{"formula": "Ca₂AsI", "sg": "No. 166", "case": "neutral Ca vacancy defect, 28-atom cell, from the pure elements", "xc": "DFT (PBEsol)", "formation energy [eV]": 4.5}
{"formula": "anatase hafnium oxide", "sg": "No. 141", "case": "(110) surface plane, 8.4 Å film", "xc": "HSE06@PBE", "calculated smallest direct gap [eV]": 5.484, "measured": "bulk HfO2 (monoclinic, P21/c): smallest direct gap = 5.61 eV (powder, 300 K, diffuse reflectance)"}
{"formula": "Sc₅Bi₃S", "sg": "No. 193", "xc": "DFT (r2SCAN)", "lattice constant a [Å]": 8.629, "lattice constant c [Å]": 6.280}
{"formula": "potassium orthovanadate", "sg": "No. 121", "case": "(100) surface plane, 8.3 Å film", "xc": "BLYP", "ionization potential [eV]": 4.3}
{"formula": "Y₃PdZn₃Ge₂", "sg": "No. 189", "xc": "PET-OMat-S (machine-learned potential)", "remark": "without LO-TO splitting", "highest zone-center phonon frequency [cm⁻¹]": 197}
{"formula": "CdSnBeSe3", "sg": "P21/m", "xc": "DFT (PBEsol)", "density [g/cm³]": 5.387, "mean distance to the nearest neighbour [Å]": 2.520, "lattice constant a [Å]": 8.279, "lattice constant b [Å]": 3.876, "lattice constant c [Å]": 9.295, "β of the conventional cell [°]": 99.57}
{"formula": "HfSSe", "sg": "No. 11", "case": "freestanding sheet, 1 layer", "xc": "MS2", "electron affinity [eV]": 5.1}
{"formula": "Cr2Fe5", "sg": "I4/mmm", "xc": "MEAM (force field)", "lowest optical phonon at the zone centre (negative if imaginary) [cm⁻¹]": 120.9}
{"formula": "KCuCl2", "case": "(11-20) film, about 10 Å thick (on the ordered crystal's own axes), with Cs for the outermost K", "xc": "DFT (PBEsol)", "electron affinity [eV]": 1.8}
{"formula": "Zr3TiRh4", "sg": "P4/mmm", "case": "Ta substituting for Zr (12-fold site), 1 in 12", "xc": "DFT (PBEsol)", "remark": "doubtful", "substitution energy [eV]": 0.8}
{"formula": "TiNi₂Si₂", "sg": "No. 129", "case": "(100) surface plane, 7.1 Å film", "xc": "vdW-DF3-opt1", "remark": "doubtful: it includes the strain energy of another functional's geometry", "surface energy [J/m²]": 2.2}
{"formula": "Ru₂Co₃", "sg": "No. 71", "xc": "DFT (PBEsol)", "lowest optical phonon at the zone centre (negative if imaginary) [cm⁻¹]": 126.0}
{"formula": "orthorhombic CsO₄I", "xc": "PET-OMat-S (machine-learned potential)", "volume [Å³ per atom]": 23, "measured": "volume = 21.20 Å³/atom (diffraction)"}
{"formula": "fergusonite lanthanum niobate", "sg": "No. 15", "case": "Nb-site As, 1 in 4", "xc": "hybrid DFT (HSE06)", "remark": "doubtful: two programs disagree under PBEsol", "substitution energy [eV]": 4.8}
{"formula": "Sn₃GeS₃Se₅", "sg": "No. 156", "case": "Sn-site Nb (site 2 of 3), 1 in 12", "xc": "MACE-MPA-0 (machine-learned potential)", "remark": "doubtful: it includes the strain energy of another functional's geometry", "substitution energy [eV]": -1.4}
{"formula": "Mg₄IrRh₃", "sg": "No. 166", "case": "neutral Ir vacancy defect, 32-atom cell", "xc": "MS0", "density of states within about 0.4 eV of the Fermi level [states/eV per atom]": 0.638}
{"formula": "ZrTiSi₄", "sg": "No. 2", "case": "(010) surface plane, 15.1 Å film", "xc": "rev-vdW-DF2", "remark": "doubtful: it includes the strain energy of another functional's geometry", "surface energy [J/m²]": 1.9}
{"formula": "SrMg2Al2N4", "sg": "Cm", "xc": "hybrid DFT (HSE06)", "onset of strong absorption (10 per μm) [eV]": 4.630, "reflectance at 589 nm [%]": 13.27, "refractive index at 589 nm": 2.146, "extinction coefficient at 589 nm": 0.000, "refractive index at 193 nm": 2.451, "extinction coefficient at 193 nm": 1.001}
{"formula": "PbCdSn₂Te₄", "sg": "No. 12", "case": "(010) surface plane, 4.4 Å film", "xc": "r2SCAN+rVV10", "ionization potential [eV]": 4.9}
{"formula": "Ta₂Ru", "sg": "No. 63", "case": "neutral Ta vacancy defect (next to 6 Ru and 8 Ta), 36-atom cell, Ru-rich", "xc": "optB88-vdW", "remark": "doubtful: it includes the strain energy of another functional's geometry", "formation energy [eV]": 1.3}
{"formula": "zinc selenide", "sg": "No. 166", "xc": "r2SCAN+D3(BJ)", "volume [Å³ per atom]": 23, "measured": "ZnSe (F-43m): volume = 22.76 Å³/atom (diffraction)"}
{"formula": "FePd₂Cu", "sg": "No. 123", "case": "(110) surface plane, 5.8 Å film", "xc": "DFT (r2SCAN)", "density of states within about 0.2 eV of the Fermi level [states/eV per atom]": 0.570, "largest spin moment on one atom [μB]": 3.469}
{"formula": "L10 FeNi", "sg": "P4/mmm", "xc": "EAM (force field)", "volume [Å³ per atom]": 11, "measured": "volume = 11.49 Å³/atom (diffraction)"}
{"formula": "Ni2AlSi2Ge", "sg": "P21", "xc": "DFT (r2SCAN)", "density [g/cm³]": 5.663, "mean distance to the nearest neighbour [Å]": 2.382, "lattice constant a [Å]": 5.541, "lattice constant b [Å]": 5.538, "lattice constant c [Å]": 5.909, "β of the conventional cell [°]": 117.9}
{"formula": "A15 Ti₃Ir", "sg": "No. 223", "case": "Ti-site Al, 1 in 24", "xc": "hybrid DFT (HSE06)", "substitution energy [eV]": -0.7}
{"formula": "Na₄CuAgCl₆", "sg": "No. 65", "xc": "DFT (LDA)", "calculated band gap [eV]": 1.0}
{"formula": "strontium zinc oxide", "sg": "No. 33", "xc": "DFT (PBEsol)", "volume [Å³ per atom]": 15, "measured": "SrZnO2 (Pnma): volume = 13.90 Å³/atom (diffraction)"}
{"formula": "TaW₃Mo₄", "sg": "No. 71", "case": "(100) surface plane, 7.9 Å film", "xc": "DFT (PBEsol)", "calculated band gap [eV]": 0.0}
{"formula": "MnCo₂Al", "sg": "No. 225", "case": "Mn-site Zn, 1 in 8", "xc": "MACE-MPA-0 (machine-learned potential)", "substitution energy [eV]": 0.4}
{"formula": "LaRh2P2", "sg": "I4/mmm", "xc": "PET-OMAD-S (machine-learned potential)", "remark": "without LO-TO splitting", "highest zone-center phonon frequency [cm⁻¹]": 365}
{"formula": "ScIn₃GaN₅", "sg": "No. 160", "case": "neutral N vacancy defect (next to 3 In and 1 Sc), 30-atom cell", "xc": "DD-r2SCANH", "remark": "doubtful", "net spin moment of the cell [μB]": 1}
{"formula": "Au₆Cu₅In", "case": "(001) slab, about 13 Å thick ({110} on the underlying cubic axes)", "xc": "WC", "density of states within about 0.2 eV of the Fermi level [states/eV per atom]": 0.278}